Zr2W3Hf3C4 (space group P3m1, #156)
functional: WC
average DOS within approximately ±0.4 eV of the Fermi level: 0.655 states/eV per atom

NbV2RuO8 (space group Cmmm, #65)
functional: PBEsol
average DOS within approximately ±0.4 eV of the Fermi level: 0.409 states/eV per atom
spin polarization near EF: 6.92 %
maximum local spin moment: 0.265 Bohr magnetons

WTiO4 (space group Pmmm)
functional: r2SCAN
average DOS within approximately ±0.4 eV of the Fermi level: 0.445 states/eV per atom

Pb3CuZr5 (space group P6_3/mcm, #193), at 2 GPa
functional: r2SCAN+SOC
average DOS within approximately ±0.4 eV of the Fermi level: 0.721 states/eV per atom

Bi2Lu2AsCl (space group P3m1, #156), at 2 GPa
functional: r2SCAN+D3(BJ)
average DOS within approximately ±0.4 eV of the Fermi level: 0.588 states/eV per atom

MoSnS4 (space group Imma, #74)
functional: r2SCAN
average DOS within approximately ±0.4 eV of the Fermi level: 0.472 states/eV per atom

Zn13Mg (space group Fm-3c, #226), on the lattice of NaZn13
functional: BLYP
average DOS within approximately ±0.4 eV of the Fermi level: 0.158 states/eV per atom

MgMn6Sn6 (space group P6/mmm), spins ferromagnetic
functional: revPBE
average DOS within approximately ±0.4 eV of the Fermi level: 0.585 states/eV per atom
spin polarization near EF: -30.09 %
maximum local spin moment: 2.408 Bohr magnetons
experiment: MgMn6Sn6 (P6/mmm): ordered moment = 2.29 μB (single crystal, for Mn, 5 K, single-crystal neutron diffraction)